Q: What does r2SCAN meta-GGA give for CoNi3Cu2 (P-3m1)?
A: The elastic stiffness c13 is 111.0 GPa, the elastic stiffness c33 is 349.5 GPa, the elastic stiffness c44 is 68.06 GPa, the maximum spin magnetic moment on a single atom is 2.059 μB, the Poisson's ratio (Voigt–Reuss–Hill average) is 0.314 and the longitudinal wave velocity of the polycrystalline aggregate is 5.781 km s⁻¹.

Q: What does r2SCAN meta-GGA give for Ca2GaIrO6 (C2/m)?
A: The shortest Ir–X distance (X in the first shell) is 1.971 Å and the longest Ir–neighbour distance in the first coordination sphere is 1.984 Å.

Task: estimate the r2SCAN meta-GGA result for Ag2Mn2NiO6 (R-3) (remark: not the ground state).
Answer: E_f -1.38 eV atom⁻¹

Task: estimate the r²SCAN+D3(BJ) result for C2H12F6N2Si (C2/c) (at 3 GPa).
Answer: electron band mass 0.97 m_e

Q: What does mBJ give for SbTaO4 (Cmc21)?
A: The computed smallest valence-to-conduction band gap at the same k-point is 3.841 eV.
Experiment gives SbTaO4 (Pna21) a band gap of 3.7 eV (powder, diffuse reflectance).

Q: What does AM05 give for AsAu2Cu (P4/mmm)?
A: The density of states N(E) averaged over approximately EF ± 0.2 eV is 0.316 states/eV per atom.

Q: What does r2SCAN meta-GGA give for Al6IrNi4Rh (I4mm)?
A: The computed energy gap is 0.00 eV.

Q: What does r2SCAN meta-GGA give for ordered CaAl1.5Ga2.5 (Amm2) (+2% biaxial strain in the (010) plane)?
A: The density of states N(E) averaged over approximately EF ± 0.2 eV is 0.206 states/eV per atom and the average of the two in-plane principal stresses (tension taken as positive) is 2.286 GPa.